First-principles data

AsMnRu in P6̄2m, hexagonal, at 6 gigapascals; PBEsol; lattice constant a 6.385 angstrom; lattice constant c 3.525 angstrom; theoretical density 9.244 g cm⁻³; mean nearest-neighbour distance 2.467 angstrom; smallest first-neighbour distance of ruthenium 2.405 angstrom; longest Ru–neighbour distance in the first coordination sphere 2.412 angstrom; vs measured: AsMnRu (P-62m) at ambient pressure: a = 6.518, c = 3.619 Å
rock-salt PbS; PBEsol; VRH Poisson's ratio 0.266; longitudinal acoustic velocity (polycrystalline average) 3.667 km/s; polycrystalline transverse sound velocity 2.070 km/s; Debye temperature from elastic constants 232.5 K; vs measured: Poisson's ratio 0.276 (isotropic average of measured elastic constants), longitudinal speed of sound 3.65 km/s (from the elastic moduli and density), transverse speed of sound 1910 m/s (NaCl type), Debye temperature 229 K (from elastic constants)
Ga4Cl7 in R-3m, at 2 GPa; PBEsol; hole effective mass m_h* harmonically averaged over directions 1.992 m₀
Al₂GeNi₉ in P4/mmm, tetragonal; PBEsol; ΔE_f -0.41 eV per atom
In₂O₃ in P4̄m2, tetragonal; r2SCAN; relative energy vs. the Ia3̄ polymorph 391.8 meV atom⁻¹
Co₈MoNbTa₂ in P3m1, trigonal; PET-OMat-S (machine-learned potential); bulk modulus 206 GPa
C₂GaV in R3m, rhombohedral; PBEsol (remark: doubtful); lattice constant c 15.52 angstrom; ⟨d_NN⟩ (Ga site, 4-fold coordination) 2.045 angstrom
Al₃C₄Ta₂ in P6₃/mmc, hexagonal, (112̄0)-plane biaxial strain: -2%; MACE-MPA-0 (machine-learned potential); strain energy 11.72 meV atom⁻¹; mean in-plane stress (negative in compression) -8.467 GPa
pyrite-type CdSe2 in Pa-3, +1% biaxial strain in the (001) plane; PBEsol; mean atomic volume 24.3 A^3/atom
Al₂BiLaO₆ in P4₂/mcm, tetragonal; PBEsol; mean atomic volume 10.8 A^3/atom
IrPtTaW in Pmm2, orthorhombic, at 12 gigapascals; LAK; electronic DOS in a window of about ±0.2 eV centered on the Fermi energy 0.588 states/eV per atom; mean magnitude of the group velocity on the Fermi surface 4.563 10⁵ m/s
h-BN in P63/mmc, +1.5% biaxial strain in the (0001) plane; LDA (remark: doubtful); hole effective mass m_h* harmonically averaged over directions 0.911 m₀
C₃Ge₂Si₃Sn₂ in P3m1, trigonal; MACE-MPA-0 (machine-learned potential); mean atomic volume 17.1 A^3/atom
AlB5P6 in P-62m, at 4 GPa; PBE; calculated E_g 0.00 eV
MoTe₂, atomically thin sheet, uniaxial strain ε_xx = +4.8%, x ∥ shortest lattice vector; Stillinger-Weber (force field); strain energy 20.05 meV atom⁻¹; in-plane uniaxial stress (+ tensile, − compressive) 3.548 N/m
CGe₂O₂ in I4̄m2, tetragonal; PBE+D3; elastic tensor component C13 36.49 GPa; elastic tensor component C33 66.06 GPa; elastic tensor component C44 31.20 GPa